At the PBE+D3(BJ) level, selenium (P3121, #152) (pressurized to 1.5 GPa) shows a V/N of 23.0 Å3/atom. Measurements on Se (P3121) at ambient pressure find a volume of 26.10 Å³/atom (diffraction).
According to rigid-ion Morse (force field), SnTi3O8 (P3m1, #156) has a V/N of 24.6 Å3/atom.
According to PBEsol, In2O3 (P3121) (-0.5% biaxial strain in the (11-20) plane) has a V/N of 12.2 Å3/atom. In the lab, unstrained In2O3 (R-3c) shows a volume of 12.61 Å³/atom (diffraction).
At the PBEsol+SOC level, thallium chloride (Fm-3m, #225) shows a V/N of 31.5 Å3/atom. Experimentally, TlCl (Pm-3m) has a volume of 29.68 Å³/atom (diffraction).